First-principles data

Task: estimate the DFT-r2SCAN result for In5AlSb3As3 [P3m1, no. 156] (remark: without LO-TO splitting).
Answer: top optical phonon 318 cm⁻¹

Q: What does mBEEF give for TlSbTe2 [R-3m, no. 166] (under 4.5 GPa)?
A: The volume is 29.9 Å³ per atom.
In experiments on TlSbTe2 (R-3m) at ambient pressure, the volume is 32.93 Å³/atom (diffraction).